{"formula": "NbNiB2", "sg": "Pnma", "xc": "GGA-PBE", "volume [Å³ per atom]": 9.7}
{"formula": "rocksalt TiN", "sg": "No. 225", "case": "-2% biaxial strain in the (110) plane", "xc": "GFN1-xTB (tight binding)", "volume [Å³ per atom]": 9.0, "expt.": "unstrained TiN (Fm-3m): volume 9.49 Å³/atom (diffraction)"}
{"formula": "ScB3N4", "sg": "No. 44", "case": "at 3 GPa", "xc": "rVV10", "volume [Å³ per atom]": 9.4}
{"formula": "In4Te2SeS", "sg": "P3m1", "xc": "SevenNet-l3i5+D3(BJ) (machine-learned potential)", "volume [Å³ per atom]": 31.9}